First-principles data

| crystal | space group | theory | result | measured |
|---|---|---|---|---|
| Ti2ZrO5 | No. 14 | r2SCAN+U | atomic volume 11.2 Å3/atom | - |
| delta-V2AgO5 | - | r2SCAN+U | atomic volume 11.8 Å3/atom | - |
| VTe | No. 129 | r2SCAN+rVV10 | atomic volume 25.6 Å3/atom | VTe (P63/mmc): volume = 20.61 Å³/atom (diffraction) |
| Mn2Li2GeTe5 | No. 36 | DFT-r2SCAN | net magnetization 0.00 μB/atom | - |